Compound & System & Functional & Volume per atom [Å^3/atom] & experiment \\
\hline
GaNb$_2$C MAX phase & (0001)-plane biaxial strain: +1.5% & MACE-MPA-0 (machine-learned potential) & 15.0 & - \\
cubic RuTe$_2$ & under 3 GPa pressure & LDA & 20.9 & RuTe2 (Pa-3) at ambient pressure: volume 21.75 Å³/atom (diffraction) \\